We ran rev-vdW-DF2 on antimony at the bismuth position (SbBi) in BiN₂SnTi₄ (P-6m2, no. 187) (on 1 of 4 sublattice sites) and found that its density of electronic states g(E) within roughly 0.4 eV on either side of the Fermi level is 0.607 states/eV per atom.

When S₈V₅ (C2/m, no. 12) is calculated with r2SCAN meta-GGA, the density of electronic states g(E) within roughly 0.4 eV on either side of the Fermi level is 0.428 states/eV per atom, the spin polarization near the Fermi level is 69.68 % and the largest on-site spin moment is 1.929 μB. Measurements on S8V5 (C2/m) find an ordered moment of 1.5 μB (for V, neutron diffraction).

When NaAgAlBS4 (C2) is calculated with EV93, the calculated energy gap is 2.9 eV.

We ran r2SCAN meta-GGA on a neutral missing niobium atom (VNb) (next to 4 Ge, 2 Nb, 4 Si and 2 Ti) in ordered TiNbSi₁.₂₅Ge₀.₇₅ (Pm, no. 6) (32-atom cell, μi = μi(pure element)) and found that its defect formation enthalpy ΔHf is 1.7 eV.

When a neutral rhodium-on-indium antisite defect (RhIn) (site 2 of 4) in In₇Rh₄Y₃ (P-1, no. 2) (calculated in a cell of 28 atoms) is calculated with r2SCAN meta-GGA, the density of electronic states g(E) within roughly 0.4 eV on either side of the Fermi level is 0.547 states/eV per atom.

We ran r2SCAN meta-GGA on the (100) surface of BaZn2AlGe (I4mm) (8.9 Å film) and found that its average distance from each atom to its closest neighbor is 2.754 Å, its distance between the top and bottom atomic planes of the slab is 7.112 Å and its minimum nearest-neighbour distance is 2.523 Å.

We ran PET-OMat-S (machine-learned potential) on a neutral missing tin atom (VSn) (next to 6 In and 6 Sn) in In₄Sn₅ (I4/mmm, no. 139) (27-atom cell, In-rich growth conditions) and found that its defect formation enthalpy ΔHf is 0.3 eV.

We ran HSE06 hybrid DFT on the (100) surface of HfTaGe (I4/mmm) (7.7 Å film) and found that its electron work function is 4.3 eV.

We ran EV93 on arsenic at the oxygen position (AsO) (site 2 of 3) in alpha-O₄SZn (3.12% As doping) and found that its total spin moment per cell is 1.006 μB and its largest on-site spin moment is 0.429 μB.

We ran r2SCAN+D3(BJ) on a neutral missing tungsten atom (VW) (next to 2 S and 4 Se) in SSe₇TaW₃ (Cm, no. 8) (calculated in a cell of 24 atoms) and found that its average nearest-neighbor outward relaxation at the defect site is 0.039 Å and its maximum change in position of a host atom is 0.416 Å.

When a neutral missing iridium atom (VIr) in Fe₇Ir (I4/mmm, no. 139) (32-atom cell, Ir-rich growth conditions) is calculated with DFT (PBEsol), the defect formation enthalpy ΔHf is 2.4 eV.

When tin at the tellurium position (SnTe) in TeZn (on 1 of 16 sublattice sites) is calculated with mBJ (remark: doubtful), the total spin moment per cell is 2 μB and the largest on-site spin moment is 0.746 μB.

We ran DFT (PBEsol) on a (101) film of Ir3Si (about 11 Å thick, with Pt for the outermost Ir) and found that its average distance from each atom to its closest neighbor is 2.430 Å, its thickness excluding van der Waals radii is 9.175 Å and its distance from a substituted site to the nearest host atom in the film is 2.384 Å.

We ran HSE06 hybrid DFT on half-Heusler MgPdSb (110) (F-43m, no. 216) (thickness t = 15.5 Å) (remark: doubtful) and found that its density of electronic states g(E) within roughly 0.2 eV on either side of the Fermi level is 0.349 states/eV per atom.

When a neutral missing lanthanum atom (VLa) (site 2 of 2) in AsLa₈Si₅ (I-4, no. 82) (calculated in a cell of 28 atoms) is calculated with r2SCAN meta-GGA (remark: doubtful: the average over energy may be far from the value at the Fermi level itself, and can even change the other way), the density of electronic states g(E) within roughly 0.4 eV on either side of the Fermi level is 0.532 states/eV per atom.

We ran DFT (PBEsol) on O₄PtRu (P2₁/c, no. 14) and found that its average volume per atom is 11 Å3/atom.

We ran HSE06 hybrid DFT on InN₃ScY (100) (P4/nmm, no. 129) (thickness t = 9.9 Å) and found that its average distance from each atom to its closest neighbor is 2.209 Å, its distance between the top and bottom atomic planes of the slab is 8.352 Å and its minimum nearest-neighbour distance is 2.113 Å.

We ran r2SCAN meta-GGA on Ni₄O₅Zn (C2/m, no. 12) (remark: not the ground state) and found that its largest on-site spin moment is 1.690 μB.

When the (101) surface of YScAg4 (P4/mmm) (10.0 Å film) is calculated with r2SCAN meta-GGA, the average distance from each atom to its closest neighbor is 2.893 Å, the distance between the top and bottom atomic planes of the slab is 8.682 Å and the minimum nearest-neighbour distance is 2.829 Å.

When a neutral missing zirconium atom (VZr) in NbRh₆Zr (P6₃/mmc, no. 194) (48-atom cell, μi = μi(pure element)) is calculated with HSE06 hybrid DFT (remark: doubtful: it includes the strain energy of another functional's geometry), the defect formation enthalpy ΔHf is 6.2 eV.

When Ag₄Sc₅Zn (P4/mmm, no. 123) is calculated with DFT (PBEsol), the average volume per atom is 19 Å3/atom.

We ran DFT-LDA on bismuth at the tin position (BiSn) in Mg₇Sn (I4/mmm, no. 139) (on 1 of 9 sublattice sites) (remark: doubtful: it includes the strain energy of another functional's geometry) and found that its ΔE_sub is 0.1 eV.

We ran DFT-LDA on Li2Mg2BiAs (P-4m2) and found that its B0 is 43 GPa.

We ran PBEsol+DMFT on Ag₂Cr₃S₈Ta (P2/m, no. 10) (remark: not the ground state) and found that its maximum PM-phase persistent d-shell moment is 3.072 μB and its maximum equal-time d-shell moment is 3.296 μB.